First-principles data

| Crystal | Symmetry | Functional | Volume [Å³/atom] | expt. |
|---|---|---|---|---|
| ferric fluoride (FeF3) | #191 | r²SCAN | 15.4 | FeF3 (R-3c): volume 12.98 Å³/atom (diffraction) |